{"compound": "C₄Si₃Ti (112̄0)", "space_group": "P3m1, trigonal", "system": "d_slab = 4.7 Å", "method": "DFT-r2SCAN", "surface energy [J m⁻²]": 2.61}
{"compound": "HfTa2O6", "space_group": "I4/mmm", "method": "revPBE", "remark": "doubtful: it includes the strain energy of another functional's geometry", "E_f [eV/atom]": -2.50}
{"compound": "ordered AlSb₀.₇₅As₀.₂₅", "space_group": "P4̄3m, cubic", "system": "point defect Te_Sb, 1 out of 12", "method": "AM05", "remark": "doubtful: it includes the strain energy of another functional's geometry", "ΔE_sub [eV]": 0.44}
{"compound": "In₃P₂Sb (112̄0)", "space_group": "P3m1, trigonal", "system": "d_slab = 4.4 Å", "method": "DFT (LDA)", "remark": "doubtful: it includes the strain energy of another functional's geometry", "surface energy [J m⁻²]": 0.50}
{"compound": "Cd₅HgS₆", "space_group": "P3m1, trigonal", "system": "point defect v_Cd× (site 4 of 5), vs. pure elements, 36 atoms/cell", "method": "DFT-PBEsol", "formation energy E_f [eV]": 3.87}
{"compound": "Li₂NbO₆Sb", "space_group": "R3, rhombohedral", "system": "point defect v_Nb×, vs. pure elements, 40 atoms/cell", "method": "MACE-MPA-0+D3(BJ) (machine-learned potential)", "formation energy E_f [eV]": 16.25}
{"compound": "ordered ZnS₀.₆Se₀.₂Te₀.₂", "space_group": "Imm2, orthorhombic", "method": "DFT-r2SCAN", "unit cell dimension a [Å]": 3.967, "lattice parameter b [Å]": 3.968, "cell parameter along the c axis [Å]": 27.73}
{"compound": "tetragonal strontium titanate (100)", "system": "d_slab = 8.3 Å", "method": "DFT-PBE", "mean nearest-neighbour distance [Å]": 2.014, "distance between the top and bottom atomic planes of the slab [Å]": 7.623, "minimum atomic pair distance r_min [Å]": 1.767}
{"compound": "wurtzite AlN", "space_group": "P63mc", "method": "LAK", "calculated widest DOS gap near the Fermi level EF [eV]": 5.432, "calculated HOMO-LUMO energy gap ΔEHL [eV]": 5.432, "experimental value": "band gap 6.0 eV (wurtzite, 300 K)"}
{"compound": "SSe₅Sn₃", "space_group": "P31m, trigonal", "system": "point defect v_Sn×, vs. pure elements, 27 atoms/cell", "method": "rev-vdW-DF2", "remark": "doubtful: the cell, or its vacuum, may be too small for this result", "formation energy E_f [eV]": 2.67}
{"compound": "ordered K₀.₅Na₀.₅Pt₂Se₁.₅S₁.₅", "space_group": "Cm, monoclinic", "method": "WC", "remark": "doubtful: it includes the strain energy of another functional's geometry", "E_f [eV/atom]": -0.61}
{"compound": "beta-silicon nitride", "system": "point defect Siᵢ×, N-rich limit, 28-atom supercell", "method": "MACE-MPA-0 (machine-learned potential)", "formation energy E_f [eV]": 7.23}
{"compound": "HfNbSi₁₂Ta₄", "space_group": "I222, orthorhombic", "method": "WC", "remark": "doubtful: it includes the strain energy of another functional's geometry", "alloy formation enthalpy from the C222 parent compounds HfTa₂Si₆ and NbTa₂Si₆ [meV/atom]": 0.705}
{"compound": "ordered Cd₀.₈Hg₀.₂Te (100)", "space_group": "I4̄, tetragonal", "system": "d_slab = 20.5 Å", "method": "PBE0@PBE", "conduction band minimum below the vacuum level [eV]": 3.96}
{"compound": "zinc blende tin carbide (110)", "space_group": "F4̄3m, cubic", "system": "film thickness: 9.0 Å, termination: H", "method": "DFT-PBEsol", "ionization potential [eV]": 4.47}
{"compound": "Bi2CdS4", "space_group": "I-42d", "method": "PBE+D3", "calculated bandgap energy [eV]": 0.94}
{"compound": "L12 Ag₃Mg", "method": "DFT-PBEsol", "E_f [eV/atom]": -0.17}
{"compound": "SSeW", "system": "point defect S_Se× in a sheet, calculated in a cell of 36 atoms", "method": "rSCAN", "remark": "doubtful", "ionization potential [eV]": 6.00}
{"compound": "SnSeS", "space_group": "P1", "system": "sheet, 2 layers", "method": "PBE+D3(BJ)", "remark": "doubtful", "conduction band minimum below the vacuum level [eV]": 5.32}
{"compound": "ordered GeS₀.₅Se₀.₅", "space_group": "Pmc2₁, orthorhombic", "system": "free-standing 2D crystal, 1L", "method": "vdW-DF", "ionization potential [eV]": 4.68, "experimental value": "GeS0.5Se0.5 (alloy, Pnma): ionisation energy 5.6 eV (XPS)"}
{"compound": "marcasite-type ruthenium ditelluride (010)", "system": "d_slab = 12.8 Å", "method": "DFT-PBEsol", "mean nearest-neighbour distance [Å]": 2.575, "distance between the top and bottom atomic planes of the slab [Å]": 11.34, "minimum atomic pair distance r_min [Å]": 2.490}
{"compound": "CdO", "space_group": "F-43m", "system": "(110) surface, 3.6 Å film", "method": "DFT-r2SCAN", "remark": "doubtful: it includes the strain energy of another functional's geometry", "surface energy [J m⁻²]": 0.86, "experimental value": "CdO (Fm-3m): mean surface energy 0.5 J/m² (rough surface enthalpy from heat of dissolution of powder, heat of solution calorimetry)"}
{"compound": "BeCd₄Te₈Zn₃", "space_group": "Pm, monoclinic", "system": "point defect Cu_Zn (site 1 of 3), 1 out of 6", "method": "DFT (LDA)", "unit cell dimension a [Å]": 7.489, "lattice parameter b [Å]": 4.280, "cell parameter along the c axis [Å]": 14.32, "average of the 4 shortest interatomic distances from the doping site [Å]": 2.529, "relative change in mean atomic volume [%]": -1.219}
{"compound": "cubic K3Sb", "space_group": "Fm-3m", "method": "MACE-MPA-0 (machine-learned potential)", "average volume per atom [Å3/atom]": 37.5, "experimental value": "volume 38.29 Å³/atom (diffraction)"}